DFT results

At the GFN1-xTB (tight binding) level, orthorhombic Mo3S6Se2W (space group Imm2, No. 44) (remark: doubtful: it relaxed to a cell whose proportions differ from the given one's by over 8%) shows a hole mass (harmonic mean over directions) of 1.223 m_e, a shear modulus (Hill average) of 28.26 GPa, a Young's modulus (Hill average) of 72.09 GPa and a Poisson's ratio (Hill average) of 0.276.
At the DFT (PBEsol) level, tetragonal Bi5S4Si (space group I4/m, No. 87) shows a density of 7.940 g/cm³, a mean distance to the nearest neighbour of 2.807 Å, a lattice constant a of 9.307 Å, a lattice constant c of 5.801 Å and a mean distance from the Bi site to its 6 nearest neighbours of 2.932 Å.
At the PET-OMAD-S (machine-learned potential) level, monoclinic Mg2O4SnZn (space group P2/m, No. 10) (P = 16 GPa) shows a volume of 10.2 Å³/atom.
At the r2SCAN meta-GGA level, trigonal Pb2S3Sn4Te3 (space group P3m1, No. 156) shows a density of 6.540 g/cm³, a mean distance to the nearest neighbour of 3.035 Å, a lattice constant a of 4.348 Å, a lattice constant c of 21.22 Å and a mean distance from the Pb site to its 6 nearest neighbours of 3.122 Å.
At the r2SCAN meta-GGA level, tetragonal AuPt5 (space group P4/mmm, No. 123) shows a lattice constant a of 2.793 Å, a lattice constant c of 12.04 Å, a density of 20.73 g/cm³ and a mean distance to the nearest neighbour of 2.783 Å.
At the rVV10 level, triclinic C14H12Ag2F6N4S4 (space group P-1, No. 2) (remark: without LO-TO splitting) shows a top optical phonon of 3322 cm-1.
According to DFT (PBEsol), monoclinic CoMnNi6Pt6 (space group Cm, No. 8) has a density of states within about 0.4 eV of the Fermi level of 1.307 states/eV per atom, a spin polarisation near the Fermi level of -38.91 % and a largest spin moment on one atom of 3.281 μB.
At the r2SCAN meta-GGA level, orthorhombic MoN2Ta (space group Pmma, No. 51) shows a density of states within about 0.2 eV of the Fermi level of 0.444 states/eV per atom.
At the optB88-vdW level, tetragonal AuCs2H5 (space group I4mm, No. 107) (-3% biaxial strain parallel to (001), zero out-of-plane strain) shows a hole mass (harmonic mean over directions) of 1.021 m_e, an energy relative to the unstrained cell of 4.176 meV/atom and a mean in-plane stress, positive in tension of -1.073 GPa.
At the DFT (PBEsol) level, tetragonal Ba2CuO7Si2 (space group P-42_1m, No. 113) (P = 6 GPa) shows a largest spin moment on one atom of 0.616 μB.
According to rev-vdW-DF2, gray As (space group R-3m, No. 166) has a volume of 22.0 Å³/atom. Experiment gives it a volume of 21.33 Å³/atom (78 K, diffraction).
According to r2SCAN meta-GGA, monoclinic MoSeTe (space group Cm, No. 8) has a calculated smallest direct gap of 0.911 eV.
At the DFT (PBEsol) level, Ni7Mg (space group Fm-3m) (-1% biaxial strain in the (001) plane) shows a density of 8.358 g/cm³, a mean distance to the nearest neighbour of 2.463 Å, a shortest distance from Ni to its first shell of neighbours of 2.463 Å, a longest distance from Ni to its first shell of neighbours of 2.491 Å and a strain normal to the (001) plane of 1.213 %.
At the PBEsol+D3(BJ) level, monoclinic GeLi2Te3 (space group Cm, No. 8) (ordered, space group Imm2) shows a calculated band gap of 0.00 eV.
According to rev-vdW-DF2, monoclinic NiS6V2 (space group C2/m, No. 12) has a density of states within about 0.2 eV of the Fermi level of 0.589 states/eV per atom.
At the r2SCAN meta-GGA level, orthorhombic CdHgMgTe4Zn (space group Pmm2, No. 25) (uniaxial [010] strain of +2%) shows a mean electron mass of 0.10 m_e.
At the DFT (PBEsol) level, AsGaO2S (space group P4mm) shows a calculated band gap of 1.04 eV.
According to HSE06 hybrid DFT, orthorhombic AsB7N3P3 (space group Imm2, No. 44) has a calculated smallest direct gap of 1.202 eV.
According to HSE06 hybrid DFT, monoclinic HfMg2N4Zr (space group P2/m, No. 10) (+1% biaxial strain parallel to (001)) has a calculated smallest direct gap of 2.111 eV, a hole mass (harmonic mean over directions) of 0.472 m_e, an energy relative to the unstrained cell of 3.288 meV/atom and a mean in-plane stress, positive in tension of 4.583 GPa.
According to r2SCAN+D3(BJ), triclinic C12H4F4Cl2Se2 (space group P-1, No. 2) (uniaxial ε_[010] = -1.5%, ε_⊥ = 0) (remark: doubtful) has a hole mass (harmonic mean over directions) of 1.026 m_e.
According to AM05, hexagonal B6MgTi2 (space group P6/mmm, No. 191) has a density of states within about 0.2 eV of the Fermi level of 0.206 states/eV per atom.
At the DFT (PBEsol) level, tetragonal Cu2F8Mg (space group I422, No. 97) (remark: doubtful) shows a mean electron mass of 2.27 m_e.
According to r2SCAN meta-GGA, rhombohedral Pb3Si13 (space group R3m, No. 160) (uniaxial [0001] strain of -1.5%) has a density of states within about 0.4 eV of the Fermi level of 0.112 states/eV per atom, an energy relative to the unstrained cell of 2.328 meV/atom and a uniaxial stress, positive in tension of -2.184 GPa.
According to HSE06 hybrid DFT, tetragonal BrCl5Cs2Ru (space group I4mm, No. 107) (remark: doubtful: the run may have ended in a false, metastable or unconverged electronic or spin state) has a calculated band gap of 0.00 eV.